Lu$_{3}$Zr$_{2}$N$_{4}$ in P$\bar{3}$m1, lattice parameters set to Y$_{3}$Zr$_{2}$N$_{4}$ values; OFR2; average DOS within approximately ±0.2 eV of the Fermi level 0.402 states/eV per atom
Rh$_{2}$In$_{3}$ in P$\bar{3}$m1; PBEsol; average DOS within approximately ±0.2 eV of the Fermi level 0.643 states/eV per atom
TiRu$_{2}$Al$_{3}$ in Pm; r2SCAN; average DOS within approximately ±0.2 eV of the Fermi level 0.386 states/eV per atom; polarization-averaged intraband plasma energy 2.890 eV; orientation-averaged ρλ product 24.56 10⁻¹⁶ Ω m²
LaPdZnGe$_{2}$ in I$\bar{4}$m2, (110) biaxial strain, ε$_{∥}$ = +2%, ε$_{⊥}$ = 0; r2SCAN; average DOS within approximately ±0.2 eV of the Fermi level 0.252 states/eV per atom; elastic strain energy 10.49 meV per atom; mean in-plane normal stress in the tension-positive convention 4.116 GPa
Si$_{3}$C$_{2}$ in Cm, (001) biaxial strain, ε = -1.6%; PBEsol; average DOS within approximately ±0.2 eV of the Fermi level 0.141 states/eV per atom; elastic strain energy 5.121 meV per atom; mean in-plane normal stress in the tension-positive convention -4.499 GPa
V3Pd4 in P6/mmm; HISS; average DOS within approximately ±0.2 eV of the Fermi level 0.677 states/eV per atom
W$_{3}$Ru in Pm$\bar{3}$n, lattice parameters set to Ta$_{3}$Ru values; HSE06; average DOS within approximately ±0.2 eV of the Fermi level 0.699 states/eV per atom
ZrNiCuSi$_{2}$ in I$\bar{4}$m2, ε_[100] = +2.4%, uniaxial; r2SCAN+rVV10; average DOS within approximately ±0.2 eV of the Fermi level 0.264 states/eV per atom
VPd$_{3}$ in Pm$\bar{3}$m; optB88-vdW; average DOS within approximately ±0.2 eV of the Fermi level 1.228 states/eV per atom; avg. Fermi velocity v$_{F}$ 2.218 10⁵ m/s; spin polarization ratio near the Fermi energy 86.57 %; Voigt–Reuss–Hill shear modulus 81.31 GPa; isotropic Young's modulus in the Voigt–Reuss–Hill (VRH) scheme 212.7 GPa; C11 256.4 GPa; vs expt.: VPd3 (I4/mmm): shear modulus = 75.5 GPa (ultrasonic sound velocities at 10 MHz)
WMo$_{3}$ in Immm, lattice parameters set to TiMo$_{3}$ values; LAK; average DOS within approximately ±0.2 eV of the Fermi level 0.482 states/eV per atom; avg. Fermi velocity v$_{F}$ 7.281 10⁵ m/s
TiNb$_{5}$ in C2/m; SCAN; average DOS within approximately ±0.2 eV of the Fermi level 1.474 states/eV per atom
PtAgCu in I4mm, lattice parameters set to AuAgCu values; SOGGA11; average DOS within approximately ±0.2 eV of the Fermi level 0.415 states/eV per atom; avg. Fermi velocity v$_{F}$ 7.576 10⁵ m/s